- hexagonal ordered W0.5Mo0.5Te2 (P-6m2): r²SCAN+D3(BJ)-ATM bulk modulus B 38 GPa
- monoclinic Ga2In2NAs3 (Pm): PET-OMat-S (machine-learned potential) bulk modulus B 61 GPa
- monoclinic ordered HgS0.25Se0.75 (Cm): PET-MAD-S 1.6 (machine-learned potential) VRH shear modulus G 13.55 GPa, Young's modulus (Voigt–Reuss–Hill average) 37.14 GPa, isotropic Poisson ratio (VRH) 0.371, longitudinal wave speed c_L in a polycrystal 2.928 km/s, S-wave velocity of the polycrystalline material 1.327 km/s, elastic Debye temperature θ_D 145.1 K
- 2H-WSSe (P6_3mc): DFT-LDA theoretical VBM–CBM gap 0.77 eV; vs experiment: WSSe (P3m1): optical gap 1.89 eV (film, 1 layer, 4 K, reflectance contrast and photoluminescence)
- orthorhombic ordered Ga0.125In0.875N (Pmm2): SevenNet-0 (machine-learned potential) bulk modulus B 118 GPa
- tetragonal ZnSnO2 (P4mm): PBE+D3(BJ) (remark: doubtful) CBM effective mass 0.32 mₑ
- rhombohedral ordered NaCl0.8Br0.2 (R-3m), biaxial ε_∥ = -1.2%, (0001) plane: DFT (PBEsol) ε_zz (z normal to the (0001) plane) 1.056 %
- tetragonal CuW (P4/mmm), biaxial ε_∥ = -1%, (001) plane: PET-OMAD-S (machine-learned potential) minimum optical phonon frequency ω_min at the Γ point (imaginary modes negative) 143.8 1/cm
- Ge2As2Te5 (P-3m1): rVV10 minimum optical phonon frequency ω_min at the Γ point (imaginary modes negative) -76.28 1/cm
- cubic Ga4Fe (Im-3m): PET-OMat-S (machine-learned potential) ΔE_f -0.12 eV per atom
- trigonal MoWS2Se2 (P-3m1), [1-100] axis strained uniaxially by +1%: r²SCAN+D3(BJ) reciprocal of the direction-averaged inverse hole effective mass 1.050 mₑ, strain-induced change in total energy 1.145 meV atom⁻¹, uniaxial normal stress (compression negative) 2.004 GPa
- low quartz (silicon(IV) oxide), biaxial ε_∥ = -1.2%, (0001) plane: PW91 CBM effective mass 0.64 mₑ; vs experiment: SiO2 (amorphous): electron mass 0.5 m_e (film, tunnelling effective mass, thermally grown thin oxide, Fowler-Nordheim tunnelling)
- trigonal Al3AsSb2 (P3m1), shear strain of +3% between the [0001] and [1-100] directions: DFT (PBEsol) (remark: without LO-TO splitting) maximum zone-center phonon frequency (no LO-TO splitting) 353 1/cm
- hexagonal ordered Hf0.5Zr0.5Mn2 (P6_3mc), ferromagnetic configuration: DFT (PBEsol) density of states within about 0.4 eV of the Fermi energy 1.253 states/eV per atom, spin polarization near the Fermi level 12.90 %, maximum local spin moment 0.781 μ_B
- tetragonal Pb2TiBeSr (P4/nmm), biaxial ε_∥ = -1.5%, (001) plane: DFT (PBE) density 7.562 g/cc, average nearest-neighbor distance 2.842 Å
- BaMnSb2 (I4/mmm), at 0.5 GPa: DFT-LDA net spin moment 0.00 Bohr magnetons per atom
- tetragonal Cu2Ca3O4Cl2 (I4/mmm): DFT-LDA volume 13.3 Å³/atom
- orthorhombic CuCoSi2 (Pmn2_1), biaxial ε_∥ = -2.25%, (100) plane: DFT (PBEsol) density of states within about 0.2 eV of the Fermi energy 0.346 states/eV per atom
- orthorhombic Nb4CN3 (Pmmm): SevenNet-0 (machine-learned potential) (remark: without LO-TO splitting) maximum zone-center phonon frequency (no LO-TO splitting) 590 1/cm
- orthorhombic CuY2KS4 (Cmcm), +1% biaxial strain in (001), no Poisson relaxation: HSE06 hybrid DFT theoretical lowest direct bandgap 2.104 eV
- CdHgSTe (P3m1), +0.8% biaxial strain in the (0001) plane: Stillinger-Weber (force field) (remark: without LO-TO splitting) maximum zone-center phonon frequency (no LO-TO splitting) 324 1/cm
- orthorhombic RuPbO3Se (Amm2): DFT (PBE) net spin moment 0.21 Bohr magnetons per atom
- CrB-type YSi (Cmcm): RPBE volume 22.1 Å³/atom
- tetragonal Pb2Cs2Cl3Br3 (P-4m2), biaxial ε_∥ = +1%, (001) plane: DFT (PBEsol) volume 38.6 Å³/atom
- HfMoN2 (P-6m2): PET-MAD-S 1.6 (machine-learned potential) volume 10.6 Å³/atom
- TaVF (Cm), +1% biaxial strain in the (001) plane: DFT-LDA longest V–X distance (X = first-shell neighbor) 2.181 Å, ε_zz (z normal to the (001) plane) -0.714 %
- LaPb2NbO6 (Amm2), +1.5% biaxial strain in the (001) plane: HSE06@PBE theoretical lowest direct bandgap 4.369 eV
- trigonal SnZr2SrBa2O9 (P3m1), biaxial ε_∥ = -2%, (0001) plane: DFT (PBE) theoretical lowest direct bandgap 4.060 eV
- cubic perovskite caesium lead fluoride, [001] axis strained uniaxially by -0.5%: DFT (PBEsol) minimum optical phonon frequency ω_min at the Γ point (imaginary modes negative) -73.68 1/cm
- tetragonal Mg4PbSe5 (I4/mmm), at p = 3 GPa: optB88-vdW volume 22.3 Å³/atom
- hexagonal Pb3Si3N8 (P-6): PET-OMAD-S (machine-learned potential) minimum optical phonon frequency ω_min at the Γ point (imaginary modes negative) -139.0 1/cm
- layered Li2MnO3 (C2/m), +3% biaxial strain in the (001) plane: vdW-DF reciprocal of the direction-averaged inverse hole effective mass 2.877 mₑ, maximum local spin moment 2.626 μ_B; vs experiment: unstrained Li2MnO3 (C2/m): ordered moment 2.345 μB (for Mn, 6 K, neutron powder diffraction)